DFT results

Within r2SCAN meta-GGA, CdUO4 in R-3m is found to have a net magnetic moment μ of 0.00 μ_B/atom. rhombohedral Li$_{2}$Tb$_{2}$Ni$_{15}$ in R$\bar{3}$m was studied in r2SCAN meta-GGA, where its average volume per atom equals 12.4 Å3/atom. NiO in Fm-3m was studied in r2SCANh, where its average volume per atom equals 9.0 Å3/atom. Experimentally, it has a volume of 9.12 Å³/atom (diffraction). Within r2SCAN meta-GGA, the V$_\text{N}^{0}$ defect in cubic Ti$_{4}$ON$_{3}$ in Pm$\bar{3}$m is found to have a change in total supercell magnetisation on introducing a vacancy of 0.00 μB. Within r2SCAN meta-GGA, L10 PdZn in P4/mmm is found to have a mass density of 10.25 g cm⁻³, an E$_{hull}$ (compound itself excluded from the hull) of -69 meV atom⁻¹, a cohesive energy of 3.38 eV per atom and a DOS(E$_{F}$) of 0.20 per eV per atom. monoclinic Ca$_{3}$Y$_{4}$S$_{8}$ in C2/m was studied in r2SCAN meta-GGA, where its net magnetic moment μ equals 0.00 μ_B/atom. rutile (titanium dioxide) (ion: H, by: interstitial, directions: 1) was studied in a search for hops corrected in HSE06 (with a learned potential, which alone relaxed some or all structures), where its lowest barrier to long-range interstitial H migration with the HSE06 hybrid functional equals 0.72 eV. Within r2SCAN+U, monoclinic Y$_{7}$Ni$_{4}$ScF$_{32}$ in Cm (remark: the magnetic order is undecided) is found to have a net magnetic moment μ of 0.00 μ_B/atom. Within r2SCAN meta-GGA, orthorhombic Ca$_{2}$CeO$_{4}$ (111) in Pbam is found to have a surface energy per unit area of 0.97 J/m². Within r2SCAN+DMFT at 600 K with a fixed double counting, hexagonal Fe$_{3}$Al$_{2}$Ge in P6$_{3}$/mmc (double counting: fixed, kelvin: 600) is found to have a minimum of the magnetic-ion character at the VBM and at the CBM (DMFT, 0 if gapless or if the gap is set by a wide band) of 0.00 %. Within HSE06+D3, orthorhombic ZrSnTe$_{4}$ in Cmc2$_{1}$ is found to have a theoretical energy gap of 0.43 eV. Within r2SCAN meta-GGA, interstitial C (Cᵢ) in NdNi₆Ge₄ in P6̄m2 (remark: 4f moments left out) is found to have an interstitial carbon binding energy of -2.39 eV, an excess volume of the cell with one added C atom over the pristine cell of 8.6 Å^3 and a change in the cell's net magnetic moment due to a single carbon interstitial of 0.00 μB. Within r2SCAN+U, rhombohedral CoAl$_{3}$O$_{6}$ in R3 is found to have a mass density of 4.60 g cm⁻³ and an E$_{hull}$ (compound itself excluded from the hull) of 23 meV atom⁻¹. Within r2SCAN meta-GGA, tetragonal CaNbPd$_{6}$ (112) in P4/mmm is found to have a work function of 4.22 eV. Nb at infinite dilution in orthorhombic Zr$_{3}$AlC in Cmcm was studied in r2SCAN meta-GGA, where its niobium heat of solution equals 0.32 eV, its ΔH$_{sol}$(Nb) at saturation equals 0.32 eV and its change in supercell volume due to one Nb atom equals -5.4 Å^3. Within r2SCAN meta-GGA, orthorhombic Ca$_{3}$VN$_{3}$ (010) in Cmcm is found to have a surface energy per unit area of 0.79 J/m². Within G₀W₀@r2SCAN, rhombohedral Rb$_{2}$GeTeO$_{6}$ in R3 is found to have a theoretical E$_{g}$ (G0W0) of 5.64 eV. Ti4TaC5 in I4/mmm was studied in r2SCAN meta-GGA, where its compression modulus equals 279 GPa. Within the study of adsorption in BEEF-vdW (on RPBE's structures), the (001) surface of Ti2Ta3Mo4 in I4/mmm (slab: large) is found to have a σ(E$_{ads}$) of CO from the BEEF-vdW ensemble of 0.20 eV. Within GGA-PBEsol, tetragonal Y$_{4}$BiTe$_{3}$ in I4/mmm is found to have a net magnetic moment μ of 0.00 μ_B/atom. monoclinic Cu$_{5}$Au$_{6}$In in P2/m was studied in r2SCAN meta-GGA, where its mass density equals 14.57 g cm⁻³, its E$_{hull}$ (compound itself excluded from the hull) equals 27 meV atom⁻¹, its cohesive energy equals 3.60 eV per atom and its DOS(E$_{F}$) equals 0.29 per eV per atom. Within DFT-LDA, ZnTi4N3 in P63/mmc is found to have a mass density of 5.79 g cm⁻³, an E$_{hull}$ (compound itself excluded from the hull) of 38 meV atom⁻¹ and a DOS(E$_{F}$) of 0.54 per eV per atom. The N$_\text{i}$ defect in hexagonal Hf$_{2}$GaC in P6$_{3}$/mmc was studied in r2SCAN meta-GGA, where its interstitial nitrogen binding energy equals 0.65 eV, its excess volume of the cell with one added N atom over the pristine cell equals 3.8 Å^3 and its change in the cell's net magnetic moment due to a single nitrogen interstitial equals 0.00 μB. Within r2SCAN+rVV10, the H$_\text{i}$ defect in orthorhombic Hg$_{2}$BeTe$_{3}$ in Cmc2$_{1}$ is found to have an excess volume of the cell with one added H atom over the pristine cell of 20.8 Å^3 and a change in the cell's net magnetic moment due to a single hydrogen interstitial of 0.00 μB. Within r2SCAN meta-GGA, rhombohedral BiSbTe$_{3}$ in R3m (element: Sb) is found to have an avg. screening shift (Sb 3d5/2) of 0.29 eV. monoclinic Cu$_{2}$TiTe$_{3}$ in C2/m (face: (1 0 0), rich: Te) was studied in r2SCAN+rVV10, where its surface energy of the most stable (100) termination in the Te-rich limit equals 0.42 J/m². double perovskite Ca$_{2}$CrWO$_{6}$ was studied in HSE06 hybrid DFT (remark: the magnetic order is undecided), where its net magnetic moment μ equals 0.20 μ_B/atom. alpha-Sr$_{2}$VO$_{4}$ (element: V) was studied in PBEsol+U+V, where its mean Hubbard parameter U from linear-response calculations equals 6.61 eV, its mean extended Hubbard parameter V for metal–ligand pairs (linear response) equals 1.51 eV and its PBEsol+U+V d-orbital weight at the VBM equals 31 %. Within r2SCAN+U+rVV10, cubic LuCu$_{6}$O$_{8}$ (211) in Fm$\bar{3}$m (remark: may be polar) is found to have a surface energy per unit area of 1.43 J/m². hexagonal Li$_{2}$CaPt$_{3}$ in P6/mmm was studied in r2SCAN meta-GGA, where its average volume per atom equals 16.6 Å3/atom. tetragonal CuCd$_{2}$AlS$_{4}$ (112) in I$\bar{4}$2m was studied in r2SCAN meta-GGA, where its surface energy per unit area equals 0.65 J/m². Within r2SCAN meta-GGA, the (101) surface of Nb3Tc in P4/mmm is found to have a work function of 3.74 eV.